[r2SCAN] HfTi3N4 (space group R-3m): magnetization M = 0.00 μB/atom
[r2SCAN] MnFeGa2 (space group P4/mmm): calculated density = 7.74 g/cm³, E_hull (compound itself excluded from the hull) = -2 meV atom⁻¹, cohesive energy (E_coh) = 3.58 eV per atom, D(E_F) = 0.44 per eV per atom
[r2SCAN] Hf2Zn (space group I4/mmm): V/N = 19.4 Å³/atom
[r2SCAN] triclinic CuWO4 (space group P-1): formation enthalpy = -1.79 eV per atom [experiment: formation enthalpy -1105 kJ/mol (298 K)]
[r2SCANh] o-MgB12C2: formation enthalpy = -0.20 eV per atom
[r2SCAN+rVV10] CaAuAs (space group P63/mmc): magnetization M = 0.00 μB/atom
[r2SCAN] Fe3Co3Ga2 (space group Pmmm): formation enthalpy = -0.16 eV per atom
[r2SCAN] Fe2NiB (space group Pnma): incompressibility = 204 GPa
[HSE06] CrTi2O5 (space group C2/c): formation enthalpy = -2.91 eV per atom
[r2SCAN] Mn13Ge2 (space group P-1), (100) surface: specific surface energy = 1.33 J/m2
[r2SCAN] Ti3TaGa2N2 (space group P3m1): rigidity modulus = 115 GPa, tensile modulus = 286 GPa
[r2SCAN+rVV10] TeCl (111) (space group C2/m): specific surface energy = 0.21 J/m2
[r2SCAN] Cu3Be (103) (space group P4/mmm): WF = 4.77 eV
[diffusion Monte Carlo on cohesion (with LDA's fixed nodes)] Na2Sr(SO4)2 (space group R-3m): DMC cohesive energy = 4.60 eV per atom
[derived from the RPA on the spins' coupling (on r2SCAN+U's orbitals)] WMoO4 (space group Cmmm): RPA stabilization energy of the lowest antiferro- or ferrimagnetic order over FM = -6.1 meV per magnetic atom
[r2SCAN+rVV10] alpha-CoSn3: calculated density = 8.36 g/cm³, E_hull (compound itself excluded from the hull) = 40 meV atom⁻¹, cohesive energy (E_coh) = 3.81 eV per atom, D(E_F) = 0.33 per eV per atom
[r2SCAN+rVV10] Na2CuP (space group Cmcm): calculated density = 3.05 g/cm³, E_hull (compound itself excluded from the hull) = -39 meV atom⁻¹, cohesive energy (E_coh) = 2.94 eV per atom
[r2SCAN] Ti5Ga3 (space group P63/mcm): rigidity modulus = 86 GPa, tensile modulus = 211 GPa
[r2SCAN] Hf3Si2 (space group P4/mbm): calculated density = 10.96 g/cm³, E_hull (compound itself excluded from the hull) = -21 meV atom⁻¹, cohesive energy (E_coh) = 6.53 eV per atom, D(E_F) = 0.64 per eV per atom [experiment: density 10.92 g/cm³ (U3Si2 type)]
[r2SCAN] HfTi3As2 (space group I4mm): calculated band gap = 0.00 eV
[r2SCAN] CdSb-type ZnAs: weight loss as arsenic in the first decomposition step = 17.8 %
[r2SCAN] TiMo7 (space group Im-3m): rigidity modulus = 110 GPa, tensile modulus = 289 GPa
[r2SCAN] Zr5Pt3 (space group P63/mcm): incompressibility = 153 GPa
[r2SCAN] HgZnS2 (10-14) (space group R3m): specific surface energy = 0.38 J/m2
[HSE06] Sr3(AsO4)2 (space group R-3m): calculated band gap = 6.17 eV
[diffusion Monte Carlo on cohesion (with LDA's fixed nodes)] Mg2Si5N8 (space group Pmn21): DMC cohesive energy = 5.566 eV per atom
[r2SCAN] HfIrZn (space group Pnma): incompressibility = 173 GPa
[r2SCAN] Dy4MgCo (space group F-43m) (remark: 4f moments left out): magnetization M = 0.00 μB/atom
[r2SCAN+U] LiLa2FeO6 (space group R-3): rigidity modulus = 65 GPa, tensile modulus = 168 GPa
[r2SCAN] pyrochlore Y2Ir2O7, without spin polarization: calculated density = 8.55 g/cm³, cohesive energy (E_coh) = 6.15 eV per atom, D(E_F) = 0.576 per eV per atom
[G0W0 with spin-orbit coupling] Sr2WO5 (space group Pnma): calculated band gap = 4.01 eV [experiment: Sr2WO5 (Pna21): band gap 4.0 eV (powder, UV-vis diffuse reflectance)]
[r2SCAN] Co2Ga3 (space group P-3m1), (10-10) surface: WF = 4.35 eV